Gd3Ru2Ge3 (Cmcm, No. 63) was studied in r2SCAN (remark: the magnetic order is undecided), where its net magnetic moment equals 2.68 μB/atom.
In the lab, NbS2 (P63/mmc) shows a density of 4.41 g/cm³ (hexagonal). 2H-NbS2 was studied in r2SCAN+rVV10, where its density equals 4.45 g/cm³ and its energy above competing phases equals -12 meV/atom.
Within r2SCAN+rVV10, Na4AgVCl8 (Cmmm, No. 65) is found to have a density of 2.68 g/cm³, an energy above competing phases of 7 meV/atom and a cohesive energy of 3.45 eV/atom.
NbFeB (P-62m, No. 189) was studied in PBE, where its bulk modulus equals 260 GPa.
In the lab, LiAlO2 (P41212) shows a volume of 10.52 Å³/atom (diffraction). Within HSE06, LiAlO2 (P63mc, No. 186) is found to have a volume of 8.1 Å³/atom.
Within r2SCAN, Sr4PS2Cl (Cmmm, No. 65) is found to have a formation energy of -2.20 eV/atom.
Ba2SbI (R-3m) was studied in HSE06, where its calculated band gap equals 1.53 eV.
Within r2SCAN, Li3MnO4 (Pmn21, No. 31) is found to have a density of 2.81 g/cm³, an energy above competing phases of 2 meV/atom and a cohesive energy of 4.49 eV/atom.